DFT results

Mo2NbSnS8 in Amm2 (-2.4% uniaxial strain along [001]) was studied in DFT (r2SCAN), where its near-Fermi-level density of states (DOS, window half-width ≈ 0.4 eV) equals 0.361 states/eV per atom. BiCa₂CdSb in Cmc2₁, #36 was studied in MACE-MPA-0 (machine-learned potential), where its lowest zone-center optical phonon frequency (negative if imaginary) equals 37.53 cm-1. Within rVV10, C₁₂H₁₀Br₂ZnN₂O₄ in P-1, #2 is found to have an electron band mass of 2.71 m₀. Within OFR2, Mo₅TaTi₂ in P4/mmm, #123 (remark: doubtful: it includes the strain energy of another functional's geometry) is found to have an energy relative to the ordered I4/mmm structure of -1.647 meV per atom. Within r2SCAN+D3(BJ), Mo₃Se₇TeTi in P3m1, #156 is found to have a mass density of 6.570 g cm⁻³, a ⟨dNN⟩ of 2.551 Å, an a of 3.373 Å, a unit-cell parameter c of 26.06 Å and an average distance from the Ti site to its 6 nearest neighbors of 2.537 Å. Al₂La₆NO in Fm-3m, #225 was studied in revTPSS (remark: doubtful), where its near-Fermi-level density of states (DOS, window half-width ≈ 0.2 eV) equals 0.450 states/eV per atom. Measurements on InGaS3 (Cmc21) find a = 3.811, b = 19.06, c = 6.194 Å (on the paper's own axes). InGaS3 in Cmc21 (-1.2% biaxial strain in the (010) plane) was studied in r2SCAN+D3(BJ), where its a equals 3.717 Å, its b-axis length equals 19.39 Å, its unit-cell parameter c equals 6.079 Å, its mass density equals 4.254 g cm⁻³, its ⟨dNN⟩ equals 2.318 Å and its d_min(S–first shell) equals 2.219 Å. KAlBiH in P3m1 was studied in PET-OMat-S (machine-learned potential), where its bulk modulus equals 20 GPa. Within DFT (PBEsol), CoCuLa₂Mg in P4/mmm, #123 is found to have a cell volume per atom of 25.1 Å3/atom. AlAuCu₂ in P4/mmm, #123 was studied in hybrid DFT (HSE06), where its computed band gap Eg equals 0.00 eV. Ti8SnGeN4O2 in Imm2 (-3.6% biaxial strain in the (001) plane) was studied in DFT (PBEsol), where its near-Fermi-level density of states (DOS, window half-width ≈ 0.4 eV) equals 0.474 states/eV per atom, its strain energy equals 38.41 meV per atom and its mean in-plane stress (negative in compression) equals -15.48 GPa. Within CAM-B3LYP, CdSnZn2Te4 in I-4 (-0.75% biaxial strain in the (001) plane) is found to have a computed direct band gap of 4.096 eV. Within PBEsol+U, BaMnO₆Os in P312, #149 (-4.5% isotropic strain within the (0001) plane) is found to have a net magnetic moment μ of 0.56 Bohr magnetons per atom. Within hybrid DFT (HSE06), B₂GaInP₄ in P1, #1 is found to have an energy relative to the ordered Amm2 structure of -6.622 meV per atom. NiTa₃ in Pm-3n, #223 (keeping the Ta₃Pd lattice) was studied in PBEsol+DMFT, where its maximum long-time d-shell magnetic moment in the paramagnetic phase equals 0.052 Bohr magnetons, its largest equal-time local magnetic moment of any d shell equals 1.093 Bohr magnetons and its quasiparticle mass enhancement equals 1.082. Ba₂F₂IrNb₂Rh in P-4m2, #115 (keeping the Ba₂IrRhSb₂F₂ lattice) was studied in rev-vdW-DF2, where its near-Fermi-level density of states (DOS, window half-width ≈ 0.2 eV) equals 1.087 states/eV per atom.